Crystal; Symmetry; measured; Theory; Remark; Result
BaMnSb2; P4/nmm; BaMnSb2 (I4/mmm): ordered moment = 3.95 μB (for Mn, at 4 K, by neutron diffraction, on a single crystal); r²SCAN; -; "largest atomic magnetic moment 4.19 μB; Js 0.00 T; absolute spin polarisation at the Fermi level 0.0 %; E(lowest non-FM order) − E(FM) -325 meV per magnetic atom"
ScPS4; No. 2; -; HSE; -; computed smallest direct gap 2.89 eV
NiFeSiO4; No. 74; -; r²SCAN; -; "density ρ 5.10 g/cm^3; energy of cohesion 5.60 eV atom⁻¹; density of states at the Fermi level 0.25 per eV per atom"
CaHfS3; No. 63; -; rev-vdW-DF2; -; net magnetic moment μ 0.0 μB per atom
NaMg2B2; No. 194; -; r²SCAN; -; "shear modulus 31 GPa; Young's modulus 79 GPa"
YPdSi; No. 187; -; r²SCAN; -; V/N 19 Å3/atom
K2NaInBi2; No. 26; -; r2SCAN+rVV10; -; formation energy from the elements -0.5 eV atom⁻¹
CsInSnCl6; No. 33; -; r²SCAN; -; ε_elec from r2SCAN 2.84
NiGeSe; No. 198; -; r²SCAN; -; net magnetic moment μ 0.0 μB per atom
TaCo2Ir; P4/mmm; -; r2SCAN with spin-orbit coupling in second variation; -; μ_orb of the most magnetic atom (r2SCAN) 0.035 μB
NbI2Cl; No. 12; -; r2SCAN+D4; -; net magnetic moment μ 0.0 μB per atom
PbCl2-type EuF2; -; -; r2SCAN+U, with Eu²⁺ and U = 5 eV; -; "position of the lowest unoccupied 4f level (r2SCAN+U) 15.3 eV; r2SCAN+U energy of the highest occupied 4f state 4.4 eV"
Rb2ZrF6; No. 164; -; PBE0; -; net magnetic moment μ 0.0 μB per atom
ilmenite NaBiO3; R-3; band gap = 2.53 eV; G0W0 with the Bethe-Salpeter equation (from r2SCAN); estimated for the indirect exciton, with the direct one at 2.72 eV; computed optical band gap (G0W0-BSE) 2.57 eV
Ra2AgO3; No. 2; -; r²SCAN; the crystal is unstable; ΔE for O2 release 1.13 eV per molecule
CsMnBr4; No. 148; -; r2SCAN+U; -; "largest atomic magnetic moment 4.01 μB; Js 0.22 T; E(lowest non-FM order) − E(FM) 66 meV per magnetic atom"